Computed values

Task: estimate the DFT (LDA) result for the polar Pca2₁ phase of ZrO$_{2}$ with 6.25 cat.% Ba and compensating vacancies on 3.12% of O sites ((001) film, -2% epitaxial strain, one Zr$_{30}$Ba$_{2}$O$_{62}$ SQS supercell) (remark: not checked against measurements).
Answer: a-axis lattice constant 5.149 Å, cell length b 4.911 Å and lattice parameter c 5.161 Å

Task: estimate the DFT (LDA) result for the polar Pca2₁ phase of HfO$_{2}$ with 3.12 cat.% Mg and compensating vacancies on 1.56% of O sites ((001) film, +1% epitaxial strain, one Hf$_{31}$MgO$_{63}$ SQS supercell) (remark: not checked against measurements).
Answer: a-axis lattice constant 5.226 Å, cell length b 5.025 Å and lattice parameter c 4.976 Å

Task: estimate the RPBE result for tetragonal YC2 (I4/mmm).
Answer: cell parameter a 3.717 Å and c 6.223 Å
Experimentally, it has a = 3.664, c = 6.169 Å (CaC2 type, 297 K, neutron diffraction).

Task: estimate the DFT-PBEsol result for the polar Pca2₁ phase of ZrO$_{2}$ with 9.38 cat.% Ni and compensating vacancies on 4.69% of O sites (σ = 0, single SQS configuration, Zr$_{29}$Ni$_{3}$O$_{61}$) (remark: not checked against measurements).
Answer: a-axis lattice constant 5.204 Å, cell length b 5.060 Å and lattice parameter c 5.073 Å

Q: What does r²SCAN+rVV10 give for wurtzite AlN with 16.7% Fe on the cation sublattice (σ = 0, single SQS configuration, Al$_{40}$Fe$_{8}$N$_{48}$) (remark: not checked against measurements; an electronic state is unsure)?
A: The a-axis lattice constant is 3.126 Å and the lattice parameter c is 5.007 Å.

Task: estimate the DFT (r2SCAN) result for orthorhombic WP (lattice constants ordered as b < a < c).
Answer: cell parameter a 5.737 Å, unit cell dimension b 3.265 Å and c 6.208 Å
Measurements on WP (Pnma) find a = 5.722, b = 3.243, c = 6.211 Å (MnP-type orthorhombic, 300 K, Pnma setting, powder X-ray diffraction, on the paper's own axes).

Q: What does DFT (r2SCAN) give for La,H-codoped polar orthorhombic ZrO$_{2}$ (Pca2₁) with La on 6.25% of cation sites and H on 3.12% of anion sites (σ = 0, single SQS configuration, Zr$_{30}$La$_{2}$O$_{62}$H$_{2}$) (remark: not checked against measurements)?
A: The a-axis lattice constant is 5.311 Å, the cell length b is 5.102 Å and the lattice parameter c is 5.135 Å.

Task: estimate the DFT (r2SCAN) result for wurtzite AlN with Mg on 16.7% of the cation sites and Ta on 8.33% of the cation sites ((0001) film at 0% biaxial strain, one quasi-random Al36Mg8Ta4N48 cell) (remark: not checked against measurements).
Answer: a-axis lattice constant 3.184 Å and lattice parameter c 5.033 Å

Q: What does DFT (LDA) give for the noncentrosymmetric orthorhombic Pca2₁ polymorph of HfO$_{2}$ (-2% biaxial strain in the (101) plane of the film) (remark: not checked against measurements)?
A: The a-axis lattice constant is 5.182 Å, the cell length b is 4.878 Å and the lattice parameter c is 4.989 Å.

Q: What does r²SCAN+rVV10 give for rock salt Al0.75Sc0.25N with Si on 12.5% of the cation sites and compensating vacancies on 4.17% of the cation sites (stress-free, one quasi-random Al28Sc12Si6N48 cell) (remark: not checked against measurements)?
A: The a-axis lattice constant is 4.158 Å.

Q: What does DFT-PBEsol give for B1-phase Ga$_{0.75}$Sc$_{0.25}$N with Gd occupying 8.33% of cation sites (σ = 0, single SQS configuration, Ga$_{32}$Sc$_{12}$Gd$_{4}$N$_{48}$) (remark: not checked against measurements)?
A: The a-axis lattice constant is 4.379 Å.

Q: What does DFT (LDA) give for Zn and Hf co-doped wurtzite GaN (12.5% and 12.5% of cation sites, respectively) (σ = 0, single SQS configuration, Ga$_{36}$Zn$_{6}$Hf$_{6}$N$_{48}$) (remark: not checked against measurements)?
A: The a-axis lattice constant is 3.214 Å and the lattice parameter c is 5.159 Å.

Task: estimate the DFT (LDA) result for ZnO, layered hexagonal structure, planar layers (constrained) (variable-cell relaxation to zero stress).
Answer: a-axis lattice constant 3.371 Å and lattice parameter c 4.422 Å

Task: estimate the r²SCAN+rVV10 result for the polar Pca2₁ phase of Hf$_{0.5}$Zr$_{0.5}$O$_{2}$ with 6.25 cat.% Mg and compensating vacancies on 3.12% of O sites ((001) film, +2% epitaxial strain, one Hf$_{15}$Zr$_{15}$Mg$_{2}$O$_{62}$ SQS supercell) (remark: not checked against measurements).
Answer: a-axis lattice constant 5.324 Å, cell length b 5.146 Å and lattice parameter c 5.020 Å

Task: estimate the DFT-PBEsol result for Lu-doped layered hexagonal AlN (33.3% of cation sites, layers held flat) (epitaxially strained to the (0001) plane of the wurtzite phase at -1% biaxial strain, single Al$_{32}$Lu$_{16}$N$_{48}$ SQS) (remark: not checked against measurements).
Answer: a-axis lattice constant 3.284 Å and lattice parameter c 4.727 Å

Q: What does r²SCAN+rVV10 give for In/Cl co-substituted anatase TiO$_{2}$ with 1 In on the Ti sublattice and 1 Cl on the O sublattice per 8 f.u. (stress-free P1 structure, lowest-energy arrangement identified, parent anatase axes, a ≤ b) (remark: not checked against measurements; functionals give different forms of the anatase cell)?
A: The a-axis lattice constant is 3.734 Å, the unit-cell dimension b is 4.337 Å, the c is 9.341 Å, the unit-cell volume per formula unit (V/Z) is 37.81 Å^3 and the maximum deviation of the cell angles from 90° is 1.3 deg.

Task: estimate the DFT-PBEsol result for the polar Pca2₁ phase of Hf$_{0.5}$Zr$_{0.5}$O$_{2}$ with 12.5 cat.% Y and compensating vacancies on 3.12% of O sites ((001) film, 0% epitaxial strain, one Hf$_{14}$Zr$_{14}$Y$_{4}$O$_{62}$ SQS supercell) (remark: not checked against measurements).
Answer: a-axis lattice constant 5.245 Å, cell length b 5.073 Å and lattice parameter c 5.119 Å

Q: What does hybrid DFT (HSE06) give for wurtzite ZnO with 75% Mg on the cation sublattice (σ = 0, single SQS configuration, Mg$_{36}$Zn$_{12}$O$_{48}$) (remark: not checked against measurements)?
A: The a-axis lattice constant is 3.269 Å and the lattice parameter c is 5.113 Å.

Q: What does r²SCAN+rVV10 give for the 180° domain wall on (10-10) in wurtzite Al0.741Mg0.130Ti0.130N (the zigzag inversion boundary IDB*, one random arrangement of 216 sites)?
A: The a (single domain) is 3.170 Å and the c-axis length of the single-domain crystal is 4.983 Å.

Task: estimate the DFT-PBEsol result for the polar Pca2₁ phase of Hf$_{0.5}$Zr$_{0.5}$O$_{2}$ with 6.25 cat.% Er and compensating vacancies on 1.56% of O sites ((001) film, +2% epitaxial strain, one Hf$_{15}$Zr$_{15}$Er$_{2}$O$_{63}$ SQS supercell) (remark: not checked against measurements).
Answer: a-axis lattice constant 5.357 Å, cell length b 5.150 Å and lattice parameter c 5.021 Å

Q: What does DFT-PBEsol give for Ga-doped layered hexagonal Al$_{0.75}$Sc$_{0.25}$N (8.33% of cation sites, layers held flat) (epitaxially strained to the (0001) plane of the wurtzite phase at 0% biaxial strain, single Al$_{32}$Sc$_{12}$Ga$_{4}$N$_{48}$ SQS) (remark: not checked against measurements)?
A: The a-axis lattice constant is 3.229 Å and the lattice parameter c is 4.495 Å.

Q: What does DFT-PBEsol give for wurtzite AlN with Ca on 12.5% of the cation sites and Sn on 12.5% of the cation sites (stress-free, one quasi-random Al36Ca6Sn6N48 cell) (remark: not checked against measurements)?
A: The a-axis lattice constant is 3.243 Å and the lattice parameter c is 5.153 Å.

Q: What does DFT (r2SCAN) give for B1-phase AlN with Er occupying 16.7% of cation sites (σ = 0, single SQS configuration, Al$_{40}$Er$_{8}$N$_{48}$) (remark: not checked against measurements)?
A: The a-axis lattice constant is 4.225 Å.

Q: What does DFT (LDA) give for Al/P co-substituted anatase TiO$_{2}$ with 1 Al and 1 P on the Ti sublattice per 16 f.u. (stress-free P1 structure, lowest-energy arrangement identified, parent anatase axes, a ≤ b) (remark: not checked against measurements; one mode may be slightly unstable)?
A: The a-axis lattice constant is 3.689 Å, the unit-cell dimension b is 3.750 Å, the c is 9.552 Å, the unit-cell volume per formula unit (V/Z) is 33.03 Å^3 and the maximum deviation of the cell angles from 90° is 0.3 deg.